Simulation summary

We ran PBE on a (0 1 0)-oriented surface of ordered Ge0.5Si0.5O2 (space group Cmmm) (9.3 Å thin film) and found that its average nearest-neighbor distance ⟨dNN⟩ is 1.820 Å, its extent of the slab's atomic coordinates along the surface normal is 8.526 Å and its shortest interatomic distance d_min is 1.721 Å.
When a two-dimensional (2D) nanosheet of ordered Sn3Mg0.5Zn0.5O4 is calculated with HSE06@PBE (remark: doubtful), the E_vac − E_CBM is 2.00 eV.
When a neutral Hf vacancy in HfSnPtSe6 (space group P3m1) (36-atom cell, from the pure elements) is calculated with MACE-MPA-0+D3(BJ) (machine-learned potential), the energy of formation is 6.33 eV.
When SrPd3Pt2 (space group Cmmm) is calculated with PBEsol, the density of electronic states g(E) within roughly 0.4 eV on either side of the Fermi level is 0.756 states/eV per atom and the E_mix (ref. SrPt5 and SrPd5, both P6/mmm) is -32.64 meV per atom.
When a neutral H interstitial in In3GaSe3S (space group P3m1) (32-atom cell, from the pure elements) is calculated with LDA (remark: doubtful: it includes the strain energy of another functional's geometry), the energy of formation is 0.91 eV.
In experiments on Sn (I41/amd), the volume is 27.06 Å³/atom (298 K, diffraction). We ran PET-OMat-S (machine-learned potential) on R8 Sn (space group R-3) and found that its mean atomic volume is 32.2 A^3/atom.
When a neutral N vacancy (V_N) (site 1 of 4) in ordered In0.25Al0.75N (space group Cm) (supercell of 32 atoms) is calculated with PBEsol (remark: doubtful: the moment doesn't fit the electron count, so bands are partly filled on this k-mesh), the total spin moment ms of the cell is 0.526 Bohr magnetons and the highest spin moment of any atom is 0.016 Bohr magnetons.
We ran PBE on Si-site Bi (Bi_Si) in A15 Ta3Si (space group Pm-3n) (Bi doping level: 25%) and found that its density of electronic states g(E) within roughly 0.4 eV on either side of the Fermi level is 0.729 states/eV per atom.